rev-vdW-DF2 predicts that a (100)-oriented polar orthorhombic HfO$_{2}$ surface in Pca2$_{1}$, orthorhombic (t$_{film}$ = 5.3 Å) has a calculated lowest direct band-gap energy E$_{dir}$ of 4.007 eV. Experiment gives bulk HfO2 (monoclinic, P21/c) a smallest direct gap of 5.61 eV (powder, 300 K, diffuse reflectance).

DFT-PBE gives a (111)-oriented diamond cubic Si surface (H-terminated 12.6 Å slab) a CBM depth below vacuum of 3.78 eV.

DFT-r2SCAN gives Al$_{2}$InAs$_{2}$Sb in P3m1, trigonal a lattice constant a of 4.210 Å and a lattice parameter c of 10.43 Å.

DFT-PBEsol gives a neutral vacant Al site (VAl) (next to 6 Al and 6 Ni) in Al$_{5}$Ni$_{3}$ in C2/m, monoclinic (32-atom supercell, Al-rich conditions) an E$_{form}$ of 0.83 eV.